{"formula": "MgCd3Se3S", "sg": "R3m", "xc": "LMBJ", "CBM effective mass [m_0]": 0.22}
{"formula": "K2ThCu2S4", "sg": "C2/m", "case": "ε_biax = +0.5% in the (100) plane", "xc": "DFT-r2SCAN", "V/N [Å³ per atom]": 23}
{"formula": "MgLaZnIn", "sg": "F-43m", "xc": "DFT-r2SCAN", "volumetric mass density [g cm⁻³]": 5.814, "average distance from each atom to its closest neighbor [Å]": 3.170, "a [Å]": 7.321, "avg. NN distance at the Mg site (8 neighbors) [Å]": 3.170}
{"formula": "AlB2", "sg": "P6/mmm", "case": "+1% [0001] uniaxial strain", "expt.": "unstrained AlB2 (hexagonal AlB2-type, P6/mmm): highest zone-centre phonon = 980 cm⁻¹ (Raman scattering)", "xc": "DFT (LDA)", "remark": "without LO-TO splitting", "top zone-centre optical mode [cm-1]": 1004}
{"formula": "chalcopyrite AgAlS2", "sg": "I-42d", "case": "1.5 GPa", "expt.": "AgAlS2 (I-42d) at ambient pressure: volume = 20.80 Å³/atom (diffraction)", "xc": "DFT-PBEsol", "V/N [Å³ per atom]": 20}
{"formula": "Ru2NiPdP2", "sg": "P-4m2", "xc": "DFT-HSE06", "remark": "doubtful", "DOS within ~0.4 eV of EF [states/eV per atom]": 0.391}
{"formula": "In3GaB2Sb6", "sg": "P3m1", "xc": "DFT-PBEsol", "softest optical mode frequency at q = 0 (negative if unstable) [cm-1]": 23.06}
{"formula": "Rb3K3OS2", "sg": "Fmm2", "xc": "r²SCAN+D3(BJ)-ATM", "CBM effective mass [m_0]": 0.39}
{"formula": "Mo2PtNi", "sg": "Pmmm", "xc": "r²SCAN+rVV10", "V/N [Å³ per atom]": 14}
{"formula": "NbAg2Au2", "sg": "Cm", "xc": "DFT-HSE06", "DOS within ~0.4 eV of EF [states/eV per atom]": 0.557, "polycrystalline shear modulus in the Voigt-Reuss-Hill approximation [GPa]": 36.49, "E_Hill [GPa]": 100.9, "maximum zone-centre phonon frequency ω_max of the modelled cell [cm-1]": 182.3, "excess enthalpy over a mechanical mixture of I4/m NbAu4 and I4/m NbAg4 [meV/atom]": -53.94, "Poisson's ratio (Hill)": 0.383}
{"formula": "L12 Mn3Ge", "sg": "Pm-3m", "expt.": "Mn3Ge (D0_22, I4/mmm): saturation moment per atom = 0.23 μB (298 K, composition Mn3.4Ge)", "xc": "DFT-r2SCAN", "magnetic moment per atom [μB/atom]": 2.3}
{"formula": "TiMoN", "sg": "Imma", "xc": "WC", "DOS within ~0.2 eV of EF [states/eV per atom]": 0.622}
{"formula": "BaTiNb2O8", "sg": "P-3m1", "case": "+1.5% [11-20] uniaxial strain", "xc": "DFT-HSE06", "computed Eg (direct) [eV]": 4.521}
{"formula": "Bi3S3O2", "sg": "I4/mmm", "case": "+2.4% biaxial strain parallel to (001), zero out-of-plane strain", "xc": "PET-OMat-S+D3(BJ) (machine-learned potential)", "energy difference ΔE with respect to the unstrained lattice [meV/atom]": 14.91, "mean biaxial stress (tension positive) [GPa]": 4.565}
{"formula": "Sn2TaSe4Te2", "sg": "C2/m", "case": "ε_biax = -0.5% in the (001) plane", "xc": "HSE06+D3(BJ)", "V/N [Å³ per atom]": 25}
{"formula": "VN2S6", "sg": "R3", "case": "ε_biax = +1.5% in the (0001) plane", "xc": "SOGGA11", "computed bandgap energy [eV]": 0.0}